{"formula": "hexagonal BaCu2Al3", "sg": "P6/mmm, #191", "case": "neutral Va_Cu center, 36-atom cell", "xc": "r2SCAN+rVV10", "DOS near EF (about ±0.4 eV) [states/eV per atom]": 0.369}
{"formula": "Rh4Pt5Zn", "sg": "P4/mmm", "case": "(101) surface, 10.8 Å film", "xc": "HSE06", "electron work function [eV]": 4.80}
{"formula": "CoSeBr", "sg": "C2/m", "case": "sheet, 2 layers", "xc": "rVV10", "cleavage energy Ecl [J/m2]": 0.40}
{"formula": "tetragonal YbBi2O4I", "sg": "P4/mmm, #123", "case": "neutral Va_Yb center, 32-atom cell", "xc": "r2SCAN", "remark": "doubtful", "DOS near EF (about ±0.4 eV) [states/eV per atom]": 1.062}
{"formula": "Y4ScCu5", "sg": "P4/mmm", "case": "(110) surface, 9.6 Å film", "xc": "LDA", "electron work function [eV]": 3.48}
{"formula": "orthorhombic Cd3HgSSe3", "sg": "Amm2, #38", "xc": "SCAN+rVV10", "enthalpy of formation [eV atom⁻¹]": -0.55}
{"formula": "trigonal IrCo10Ni3", "sg": "P3m1, #156", "xc": "r2SCAN", "DOS near EF (about ±0.4 eV) [states/eV per atom]": 0.818, "spin polarisation near the Fermi level [%]": -63.79, "largest atomic spin magnetic moment [μB]": 2.070}
{"formula": "tetragonal Sr2Cu4Ga3Sn", "sg": "P-4m2, #115", "case": "neutral Va_Ga center (4-fold site), 30-atom cell", "xc": "PBEsol", "DOS near EF (about ±0.4 eV) [states/eV per atom]": 0.474}
{"formula": "cubic La4Ge3", "sg": "I-43d, #220", "xc": "optB88-vdW", "remark": "doubtful", "DOS near EF (about ±0.4 eV) [states/eV per atom]": 0.546}
{"formula": "PtPd2Ni4", "sg": "R3m", "case": "(11-20) surface, 5.3 Å film", "xc": "r2SCAN", "surface energy γ [J/m2]": 2.00}
{"formula": "Bi2Sb2S3Te3", "case": "neutral Va_Te center (6-fold site) in a sheet, 20-atom cell", "xc": "SCAN+rVV10", "VBM depth below vacuum [eV]": 4.79}
{"formula": "tetragonal Y3Pd2Zn", "sg": "P4/mmm, #123", "case": "Li_Pd center, 1 in 8", "xc": "PBEsol", "ΔE_sub [eV]": 1.69}
{"formula": "triclinic TlSbSe2", "sg": "P1, #1", "case": "neutral Sb_Se center (site 1 of 4), 32-atom cell", "xc": "PBEsol", "remark": "doubtful: the result may have an error that comes from the set-up or the analysis", "avg. 1NN radial relaxation around the defect (+ outward, − inward) [Å]": -0.004}
{"formula": "rhombohedral Zr2InN", "sg": "R-3m, #166", "xc": "r2SCAN", "unit cell dimension a [Å]": 3.282, "length of lattice vector c [Å]": 22.48, "theoretical density [g/cm³]": 7.394, "average nearest-neighbour interatomic distance [Å]": 2.488, "smallest interatomic separation [Å]": 2.274, "observed": "Zr2InN (P63/mmc): density 7.53 g/cm³ (theoretical density from lattice parameters)"}
{"formula": "tetragonal BaAgSb", "sg": "I4_1md, #109", "xc": "PET-MAD-S 1.6 (machine-learned potential)", "enthalpy of formation [eV atom⁻¹]": -0.90}
{"formula": "HfZr2Ru3", "sg": "P4/mmm", "case": "W substituting for Hf, 1 in 4", "xc": "r2SCAN", "DOS near EF (about ±0.4 eV) [states/eV per atom]": 0.524}
{"formula": "tetragonal YNbSn", "sg": "P4/nmm, #129", "case": "neutral Va_Sn center, 24-atom cell", "xc": "LDA", "DOS near EF (about ±0.4 eV) [states/eV per atom]": 0.966}
{"formula": "SiBiTe3", "sg": "P-31m", "case": "sheet, 2 layers", "xc": "LDA", "cleavage energy Ecl [J/m2]": 0.19}
{"formula": "half-Heusler TiNiSb", "case": "Bi_Sb center, 1 in 8", "xc": "r2SCAN", "unit cell dimension a [Å]": 5.928, "doped-site bond distance d_avg, averaged over the 4 nearest neighbours [Å]": 2.626, "volumetric strain based on volume per atom [%]": 0.897}
{"formula": "rhombohedral V2WMo2", "sg": "R-3m, #166", "case": "(0001) surface plane, 13.3 Å film", "xc": "PBEsol", "DOS near EF (about ±0.2 eV) [states/eV per atom]": 0.729}
{"formula": "Ag3Cu7", "sg": "P4mm", "case": "(110) surface, 3.9 Å film", "xc": "r2SCAN+SOC", "calculated energy gap [eV]": 0.00}
{"formula": "monoclinic Zr4AsS5", "sg": "C2/m, #12", "xc": "TM", "remark": "doubtful: it includes the strain energy of another functional's geometry", "enthalpy of formation [eV atom⁻¹]": -1.57}
{"formula": "rhombohedral Ba2BiTaO6", "sg": "R-3, #148", "case": "Ga_Bi center, 1 in 4", "xc": "GW (G0W0 from PBEsol)", "calculated widest gap in the density of states around EF [eV]": 3.185, "calculated HOMO-LUMO gap [eV]": 3.185, "observed": "Ba2BiTaO6 (R-3): band gap 3.2 eV (film, 40 nm, optical absorption)"}
{"formula": "monoclinic BeZn6S4Te3", "sg": "Cm, #8", "case": "neutral Va_Zn center (site 2 of 6), 28-atom cell, from the pure elements", "xc": "SCAN+rVV10", "remark": "doubtful: it includes the strain energy of another functional's geometry", "formation energy E_f [eV]": 2.55}